Within HLE17, monoclinic Ca$_2$HfSnO$_6$ (space group No. 12) is found to have a m$_e$* of 0.56 m0.
monoclinic Ba$_4$PI$_4$Br (space group No. 12) (biaxially strained by +1.6% in the (100) plane) was studied in r²SCAN, where its static dielectric constant κ equals 9.0.
rhombohedral NaSr$_2$TlCl$_6$ (space group No. 146) was studied in r²SCAN, where its direction-averaged hole mass m$_h$ (harmonic mean) equals 8.864 m0.
tetragonal MgZn$_3$Te$_4$ (space group No. 111) (constrained to the MnZn$_3$Te$_4$ lattice) was studied in PBEsol, where its calculated energy gap equals 1.45 eV. As measured, unstrained MgZn3Te4 (alloy, F-43m) has a band gap of 2.4 eV (UV-vis-NIR transmittance).